Compound, Space group, System, Method, Remark, Result, observed
hexagonal BaLiSb, P63/mmc, "Zn-for-Li substitution, 1/8 substitution", PBEsol, doubtful, calculated max. energy gap near E_F 0.235 eV, -
orthorhombic Al2In2As3Sb, Amm2, "Zn-for-Al substitution, 12.5% Zn doping", r2SCAN, -, "a-axis lattice constant 4.171 angstrom; lattice parameter b 8.548 angstrom; unit-cell parameter c 12.12 angstrom; doped-site bond distance d_avg, averaged over the 4 nearest neighbours 2.511 angstrom; relative change in mean atomic volume -0.341 %", -
monoclinic In5P2As3, Cm, -, PBE0-1/3, -, calculated max. energy gap near E_F 2.033 eV; calculated electronic gap between occupied and empty levels 2.033 eV, "In5P2As3 (alloy, F-43m): band gap 0.79 eV (film, 77 K, photoluminescence)"
hexagonal cadmium oxide, P63mc, "neutral missing O atom (site 2 of 2), 32-atom supercell, O-rich conditions", LDA, doubtful: it includes the strain energy of another functional's geometry, E_form 2.8 eV, -
SrCaBi6, P4/mmm, "Ba substituting for Sr, 1 in 4", r2SCAN, -, substitution energy E_sub -0.2 eV, -
(010)-oriented monoclinic scandium(III) selenide surface, P21/m, 7.6 Å thick film, r2SCAN, -, VBM depth below vacuum 6.1 eV, -
(110)-oriented monoclinic Co2Fe surface, C2/m, 10.2 Å thick film, r2SCAN, -, WF 4.2 eV, -
IrBiS, P213, -, HSE06, -, bulk modulus B 145 GPa, -
monoclinic Si5Ge4Sn, C2, "Sb-for-Sn substitution, 16.7% Sb doping", r2SCAN, "doubtful: the k-mesh, or the interpolation on it, may be too coarse", calculated max. energy gap near E_F 0.517 eV, -
orthorhombic Ni2WSi3, Pmc21, -, LAK, doubtful: it includes the strain energy of another functional's geometry, formation energy from the elements -0.2 eV atom⁻¹, -
ScCo4Zn, F-43m, "neutral Co-on-Sc antisite, 24-atom cell", PBEsol, -, D(E) averaged from about 0.4 eV below to about 0.4 eV above E_F 1.184 states/eV per atom; spin polarization ratio near the Fermi energy -57.99 %; net magnetic moment of the simulation cell (spin only) 22.42 μB; largest local spin magnetic moment μ_spin 1.802 μB, -
CaAgF3, R3c, -, HSE06, -, formation energy from the elements -2.8 eV atom⁻¹, -
tetragonal Ga7In, I4/mmm, -, HISS, doubtful: it includes the strain energy of another functional's geometry, mixing energy relative to In and Ga in the I4/mmm structure 26.87 meV/atom, -
ErAuSn, P63mc, "(10-10) surface, 4.0 Å film", r2SCAN, -, calculated band gap E_g 0.0 eV, -
(001)-oriented monoclinic ZrRb2Cl2I4 surface, C2/m, 6.4 Å thick film, sX-LDA, -, electron affinity 3.9 eV, -
triclinic RbTeS2, P1, -, HSE06, -, formation energy from the elements -0.5 eV atom⁻¹, -
monoclinic Ga6InP3As4, Cm, "Al-for-Ga substitution (site 1 of 6), 1/18 substitution", r2SCAN, -, "a-axis lattice constant 6.906 angstrom; lattice parameter b 3.987 angstrom; unit-cell parameter c 22.94 angstrom; doped-site bond distance d_avg, averaged over the 4 nearest neighbours 2.406 angstrom; relative change in mean atomic volume 0.058 %", -
(11-20)-oriented rhombohedral Hg3MgTe4 surface, R3m, 11.5 Å thick film, HSEsol, -, calculated band gap E_g 1.3 eV, -
α-tellurium dioxide, -, "P-for-O substitution, 3.12% P doping", r2SCAN, -, "a-axis lattice constant 4.902 angstrom; unit-cell parameter c 7.774 angstrom; doped-site bond distance d_avg, averaged over the 2 nearest neighbours 2.508 angstrom; relative change in mean atomic volume 3.294 %", -
KZnSb, P63/mmc, "(11-20) surface, 6.7 Å film", HSE06, -, VBM depth below vacuum 4.3 eV, -
In2Ga4BP7, Cm, "Si substituting for In (site 2 of 2), 1 in 4", r2SCAN+rVV10, doubtful: it includes the strain energy of another functional's geometry, substitution energy E_sub 0.8 eV, -
orthorhombic SnAgScS3, Cmcm, -, HISS, -, calculated minimum direct band gap 2.182 eV, -
Cu2Bi2O2SSe, P4mm, "sheet, 3 layers", rVV10, -, cleavage energy E_cl 2.1 J m-2, -
monoclinic W3TaS3Se5, Cm, -, HISS, -, D(E) averaged from about 0.4 eV below to about 0.4 eV above E_F 0.223 states/eV per atom, -
triclinic AuAgRbCsSSe, P1, -, PBEsol, doubtful: it relaxed to a cell whose proportions differ from the given one's by over 8%, average volume per atom 36 Å3/atom, -
trigonal K3H2Cl, P-3m1, -, PBEsol, -, C44 11.97 GPa; polycrystalline Poisson's ratio ν (Hill average) 0.230; longitudinal sound velocity v_l (polycrystalline) 4.060 km s⁻¹; polycrystalline shear wave velocity 2.405 km s⁻¹; Debye temperature (elastic) 271.1 K, -
hexagonal HfKCl3, P63/mmc, -, r2SCAN, -, a-axis lattice constant 7.449 angstrom; unit-cell parameter c 5.362 angstrom; mass per unit volume 4.176 g/cm³; average nearest-neighbour interatomic distance 2.770 angstrom; average distance from Cl to its 2 nearest neighbors 2.619 angstrom, -
monoclinic CdMg2Te3, Cc, "Bi-for-Te substitution (site 1 of 3), 1/18 substitution", HSE06, -, calculated max. energy gap near E_F 1.197 eV; calculated electronic gap between occupied and empty levels 0.656 eV; net magnetic moment of the simulation cell (spin only) 1 μB; largest local spin magnetic moment μ_spin 0.329 μB, -
(100)-oriented orthorhombic Rh2Sb surface, Pnma, 11.4 Å thick film, N12, doubtful: it includes the strain energy of another functional's geometry, E_surf 1.5 J m-2, -
FeAl2B2, P4/mbm, "Ge substituting for Al, 1 in 16", rMS-RPBEl, -, D(E) averaged from about 0.4 eV below to about 0.4 eV above E_F 0.305 states/eV per atom; spin polarization ratio near the Fermi energy 11.07 %; net magnetic moment of the simulation cell (spin only) 2.779 μB; largest local spin magnetic moment μ_spin 0.465 μB, -
(100)-oriented tetragonal Cd3BeS4 surface, I-42m, 14.0 Å thick film, r2SCAN, -, E_surf 1.1 J m-2, -
zincblende aluminum arsenide, -, "Pb-for-Al substitution, 1/27 substitution", mTASK, "doubtful: the moment doesn't fit the electron count, so bands are partly filled on this k-mesh", net magnetic moment of the simulation cell (spin only) 0.716 μB; largest local spin magnetic moment μ_spin 0.085 μB, -